DFT results

Q: What does r2SCAN meta-GGA give for O8ScTa2Y [P2, No. 3] (remark: doubtful: it includes the strain energy of another functional's geometry)?
A: The formation energy is -3.53 eV per atom.

Q: What does r2SCAN meta-GGA give for neutral V_Sb in AsSbSnZn [R3m, No. 160] (28-atom cell, from the pure elements)?
A: The formation energy is 1.47 eV.

Task: estimate the WC result for a (0 0 1)-oriented MoTaW2 surface [C2/c, No. 15] (4.5 Å film) (remark: doubtful: it includes the strain energy of another functional's geometry).
Answer: surface energy 3.34 J/m²

Q: What does DFT (PBE) give for a (10-10)-oriented wurtzite indium mononitride surface (9.2 Å film)?
A: The calculated smallest direct gap is 0.385 eV.
Experimentally, bulk InN (P63mc) has a band gap of 0.7 eV (photoluminescence).

Q: What does SevenNet-0 (machine-learned potential) give for In8SeS5 [P2/m] (remark: doubtful: it relaxed to a cell whose proportions differ from the given one's by over 8%)?
A: The volume is 27.3 Å³ per atom.

Task: estimate the SevenNet-0 (machine-learned potential) result for GeMg2O6Si [R3, No. 146].
Answer: volume 9.6 Å³ per atom

Q: What does DFT-LDA give for vacancy-ordered double perovskite rubidium hexachlorotitanate(IV) [Fm-3m, No. 225] (remark: doubtful: it includes the strain energy of another functional's geometry)?
A: The formation energy is -2.09 eV per atom.
Experimentally, it has a formation enthalpy of -1767 kJ/mol, or -2.035 eV/atom.

Task: estimate the DFT-LDA result for a (1 1 0)-oriented LaNiSi surface [I41md, No. 109] (4.4 Å film).
Answer: mean distance to the nearest neighbour 2.360 Å, distance between the film's outermost nuclei 3.130 Å and shortest distance between two atoms 2.202 Å